Simulation summary

[the study of a defect in DD-RSH-CAM (with r2SCAN+rVV10's lattice and size correction)] In2AlN3 [Cmc21], N vacancy: ΔE between deepest V_anion level and nearest band edge (DD-RSH-CAM) = 0.72 eV
[r²SCAN] palmierite-type Ba3V2O8(01-18) surface: specific surface energy = 0.66 J m⁻²
[r²SCAN] SrPa2O6 [Immm]: K_0 = 191 GPa
[LDA] TiV2C2(01-15) surface [R-3m]: workfunction = 4.68 eV
[RPBE] PtTe [R-3m] (remark: on (0001)): E_pzc from RPBE = -0.52 V, RPBE electric double-layer capacitance = 14.0 μF/cm²
[GGA-PBEsol] Mg3Sb2 [P31m]: shear modulus = 8 GPa, E = 22 GPa; vs measured: Mg3Sb2 (P-3m1): shear modulus 15.7 GPa (resonant ultrasound spectroscopy), Young's modulus 41 GPa (approximate value)
[r2SCAN+U] Ni2TiSi2O8 [P-1]: formation energy = -2.52 eV per atom
[r²SCAN] Ti6Sn3C4 [P-6m2]: formation energy = -0.79 eV per atom
[r2SCAN+rVV10] α′-P4Se3(010) surface: specific surface energy = 0.14 J m⁻²
[r²SCAN] Sc4Nb2C5 [P-3m1] (remark: the magnetic order is undecided): maximum atomic magnetic moment μ_max = 0.25 μ_B, μ_0M = 0.03 T, magnitude of the spin polarization at the Fermi level = 34 %, energy gain of the FM state over the most stable alternative spin configuration = 0.0 meV per magnetic atom
[HSE06+D3] Bi7Cu8Ga(P2Se6)8 [C2]: magnetic moment = 0.00 μB/atom
[r²SCAN] SrLaAlTiO6(110) surface [F-43m]: ionization potential (IP) = 6.43 eV
[r²SCAN] rock-salt YAs [Fm-3m]: mass density = 5.51 g/cm3, E_coh = 5.31 eV per atom, D(E_F) = 0.076 per eV per atom; vs measured: density 5.59 g/cm³ (cubic), cohesive energy 5.405 eV per atom (heats of formation)
[HSE] Be2GaPN4 [Pnma]: electron complexity factor (HSE06) = 1.1, HSE06 conduction-band effective mass in the light-mass direction = 0.29 m0, HSE06 electron effective mass along the heaviest direction = 0.72 m0, min[E_CB2(k) − E_CB1(k)] for k near the CBM (HSE06) = 0.32 eV, assured electron complexity factor (HSE06) = 1.1, assured DOS mass m_d* for electrons from HSE06 = 0.44 m0
[HSE] ordered BaGe0.5Si0.5N2 [Cmc2_1]: calculated band gap = 3.80 eV
[r²SCAN] Zr16Cd5Ga5N8 [R3m]: formation energy = -1.11 eV per atom
[r²SCAN] Hg2CdZnSeS3 [Cm]: atomic volume = 24.9 Å3/atom
[r²SCAN] SnB3O6 [Pa-3]: mass density = 2.82 g/cm3, decomposition energy (negative if stable) = 97 meV atom⁻¹, E_coh = 6.13 eV per atom
[r²SCAN] Ba24ThZr2RuO32 [P4/mmm]: mass density = 5.66 g/cm3, decomposition energy (negative if stable) = 71 meV atom⁻¹, E_coh = 5.58 eV per atom
[r²SCAN] BaTa2O6 [Fm-3m]: mass density = 7.79 g/cm3, E_coh = 7.10 eV per atom; vs measured: BaTa2O6 (hexagonal, P6/mmm): density 7.65 g/cm³ (experimental density)
[r²SCAN] Sr16Bi7PdPtSc7O48 [P-1]: K_0 = 143 GPa
[the study of doping limits (r2SCAN, against HSE06's band edges)] CuP3 [I-42d]: p-type pinning energy relative to the VBM = -0.72 eV, n-type dopability limit below the conduction-band minimum (CBM) = -0.17 eV
[r2SCAN+rVV10] Na2HgSn2F12 [R-3]: magnetic moment = 0.00 μB/atom
[r²SCAN] TaBr3Cl(100) surface [C2/m]: specific surface energy = 0.04 J m⁻²
[HSE] CaSiF6 [P-1]: calculated direct band gap = 9.92 eV
[r²SCAN] CuNi3O5 [Cm]: formation energy = -0.83 eV per atom
[r²SCAN] K2ZrO3 [C2/m]: formation energy = -2.69 eV per atom
[r2SCAN+rVV10] CsHf12In3Bi3 [P-3m1]: formation energy = -0.25 eV per atom
[r2SCANh] Ag15AuB16O32 [P1]: atomic volume = 14.5 Å3/atom
[RPBE] NiCu31Ge4(001) surface [Pm] (remark: relaxed again to a volume 8% larger than its try's): H adsorption energy (RPBE) = -0.24 eV, RPBE-calculated adsorption energy E_ads for OH = -0.18 eV, RPBE adsorption energy of H relative to that of OH = -0.06 eV
[r2SCAN+rVV10] K3AgSe [Pnma]: magnetic moment = 0.00 μB/atom
[r²SCAN] AcRuO3 [Pnma]: mass density = 9.54 g/cm3, decomposition energy (negative if stable) = 54 meV atom⁻¹, E_coh = 6.04 eV per atom, D(E_F) = 0.45 per eV per atom